Formula  Space group  System  Functional  Remark  Result  lab value
Hg4ZnS5  R3m  -  Stillinger-Weber (force field)  without LO-TO splitting  highest phonon wavenumber at q = 0 (without LO–TO splitting) 442 cm⁻¹  -
Y2CoRh2Ge  C2/m  -  PET-OMat-S (machine-learned potential)  -  G_VRH 46.12 GPa; Hill-averaged Young's modulus 123.7 GPa; maximum zone-centre phonon frequency ω_max of the modelled cell 274.1 cm⁻¹; energy of mixing ΔE_mix (reference states: Y2Rh3Ge and Y2Co3Ge, both in space group R-3m) -3.989 meV atom⁻¹; Poisson's ratio (Voigt–Reuss–Hill average) 0.341; speed of sound (longitudinal, polycrystalline) 4.810 km s⁻¹  -
BeHg3TeS3  R3m  -  PBEsol  -  direction-averaged hole mass m_h (harmonic mean) 0.851 m_0; G_VRH 20.14 GPa; Hill-averaged Young's modulus 54.03 GPa; maximum zone-centre phonon frequency ω_max of the modelled cell 505.1 cm⁻¹; energy of mixing ΔE_mix (reference states: BeHg3Te4 and BeHg3S4, both in space group P-43m) 21.07 meV atom⁻¹; Poisson's ratio (Voigt–Reuss–Hill average) 0.341  -
gamma-gallium selenide  R3m  +4.5% shear strain between [11-20] and [1-100]  rVV10  without LO-TO splitting  highest phonon wavenumber at q = 0 (without LO–TO splitting) 287 cm⁻¹  unstrained GaSe (γ, R3m): highest zone-centre phonon 307.4 cm⁻¹ (single crystal, 298 K, A1 mode, Raman scattering)
Cu2HgSnS4  I-42m  -  r²SCAN+D3(BJ)-ATM  -  atomic volume 21 Å3/atom  -
In3Al  Cmmm  -  PBEsol  without LO-TO splitting  highest phonon wavenumber at q = 0 (without LO–TO splitting) 163 cm⁻¹  -
Ti8PbGe3  Imm2  -  PBEsol  -  atomic volume 16 Å3/atom  -
TaW2Mo5  I4/mmm  -  PET-OMat-S (machine-learned potential)  -  formation energy per atom -0.1 eV atom⁻¹  -
ZnTe  Pnma  -  PBEsol  doubtful  directionally averaged long-wavelength refractive index 2.760  ZnTe (cubic, point group -43m, F-43m): refractive index 3.06 (single crystal, at 589 nm)
V4I5Br3  Cm  -  PBEsol+SOC  not the ground state  largest local magnetic moment (spin contribution) 2.648 μ_B; largest single-atom μ_orb (magnitude) 0.016 μ_B  -
TaNb3C2N2  P3m1  -  r²SCAN+SOC  -  computed band gap 0.0 eV  -
LaNi2P2  I4/mmm  at 6 GPa  r2SCAN  -  atomic volume 15 Å3/atom  LaNi2P2 (I4/mmm) at ambient pressure: volume 15.47 Å³/atom (diffraction)
In3Al2P5  Imm2  -  HSE06  -  computed direct gap E_g,dir 2.297 eV  In3Al2P5 (alloy, P63mc): band gap 2.23 eV (nanostructure, 300 K, photoluminescence)
Mg5ZnS2Se2Te2  P1  -  r²SCAN+D4  -  effective mass of electrons 0.23 m_0  -
EuBi2O4I  P4/mmm  -  r2SCAN  -  magnetization M 0.8 μB/atom  -
MgZrN2  R-3m  -2% biaxial strain in the (0001) plane  PBEsol0  -  computed band gap 2.5 eV  -
Li2CrOCl5  Cm  -  HSE06  -  largest local magnetic moment (spin contribution) 1.000 μ_B  -
InSn2  Pnnm  on the lattice of AuSn2  LDA  -  computed band gap 0.0 eV  -
BaAu2SnS4  I222  -  PBEsol  -  atomic volume 25 Å3/atom  -
Ta2MoCO2  Pm  -  PBEsol  without LO-TO splitting  highest phonon wavenumber at q = 0 (without LO–TO splitting) 765 cm⁻¹  -
SrPbSn2O6  R3  +0.8% uniaxial strain along [0001]  PBEsol+D3(BJ)  -  atomic volume 15 Å3/atom  -
NbMo3S4Se2Te2  P3m1  -  rVV10  -  elastic constant C33 58.90 GPa; elastic constant C44 12.63 GPa; Poisson's ratio (Voigt–Reuss–Hill average) 0.276  -
Ga2O3 (gallium oxide)  R-3  -  PET-OMAD-S+D3(BJ) (machine-learned potential)  -  directionally averaged lattice thermal conductivity κ_L at room temperature 6.962 W/(m·K); lattice thermal conductivity κ_⊥ (normal to c) at room temperature 7.873 W/(m·K); κ_L,c(300 K) 5.140 W/(m·K); orientation-averaged phonon thermal conductivity at room temperature for isotopically pure material 6.991 W/(m·K)  Ga2O3 (β, C2/m): thermal conductivity 21 W/(m K), thermal conductivity 0.2 W/(cm K)
GaAlNSb  Cc  -  PBEsol  doubtful  ε_∞ (isotropic average) 15.74; directionally averaged long-wavelength refractive index 3.967  -